Computed values

At the r2SCAN meta-GGA level, β-tungsten monoboride (space group Cmcm, no. 63) shows a logarithmic moment ω_log of the Eliashberg spectral function at the r2SCAN level of 23.6 meV, a defect-free London length λL with the r2SCAN functional of 34 nm, a ξ_clean (r²SCAN) of 109 nm, a r2SCAN superconducting gap anisotropy on the Fermi surface of 49 % and a r2SCAN product λ⟨ω²⟩ of EPC constant and mean square phonon frequency of 868 meV².
At the HSE06 hybrid DFT level, CoPt3O6 (space group Cmmm) shows an ω_max(Γ) in HSE06 without LO-TO splitting of 775 1/cm, a HSE06 integrated intensity of the strongest infrared band of 1582 km/mol per formula unit, a ΣI_IR/V (all modes, HSE06) of 38.48 km/mol per Å³, a fraction of the total IR intensity in the strongest line (HSE06) of 37 % and a position of the strongest IR peak (HSE06) of 654 1/cm.
According to r2SCAN meta-GGA, Sc2BiP (space group R-3m) has a bulk elastic modulus of 81 GPa.
At the r2SCAN meta-GGA level, lanthanum oxybromide (space group P4/nmm, no. 129) shows a density ρ of 5.94 g/cm³, a signed distance to the hull of all other phases (positive above) of -161 meV atom⁻¹ and a cohesive energy Ec of 6.00 eV per atom. Measurements on LaOBr (P4/nmm) find a density of 6.11 g/cm³ (PbFCl type, X-ray density from lattice constants, X-ray diffraction).
At the r2SCAN meta-GGA level, AlGaNiO4 (space group Imma, no. 74) shows a ΔHf of -2.30 eV per atom.
According to r2SCAN meta-GGA, V3Ti(100) (space group Fm-3m, no. 225) has a surface energy per unit area of 1.99 J m⁻².
At the r2SCAN+rVV10 level, hexagonal GaInO3 shows a theoretical band-gap energy of 2.20 eV. When GaInO3 (β-Ga2O3 type, C2/m) is measured, the band gap is 3.3 eV (approximate).
At the r2SCAN+rVV10 level, BiSn2Ga (space group I-42d, no. 122) shows a hyperbolic bandwidth of 0.00 eV, a chroma √(a*² + b*²) of 5, a CIELAB lightness of 72.7, a colour coordinate a* of -1, a b* value of -5 and a smallest principal plasma frequency ħω_p of 1.53 eV.
According to r2SCANh, Al2GeS (space group I-42d, no. 122) has an ion-clamped dielectric constant of 8.46, a frequency of the softest optical mode at the Brillouin-zone center of 106 1/cm and a highest phonon frequency at Γ with the non-analytical term correction of 435 1/cm.
According to r2SCAN, for the best-conducting or the mean polarisation, AgSbTe2 (space group R-3m) (remark: above a zero of ε1 at 0.43 eV that is too damped to count) has a lowest plasmon energy for the electric field along the most conductive direction or averaged over directions of 6.54 eV.
At the r2SCAN meta-GGA level, Al5Sb3Te3 (space group Cm, no. 8) shows a hydrostatic piezoelectric charge coefficient of 1.52 pC/N, a maximum shear piezoelectric coefficient of 1.4 pC/N and a max. thickness-shear k² of 0.1 %.
According to DD-r2SCANH with spin-orbit coupling, barium dititanate (space group C2, no. 5) has a theoretical band-gap energy of 4.32 eV. Experimentally, it has a band gap of 3.4 eV (single crystal, optical absorption edge).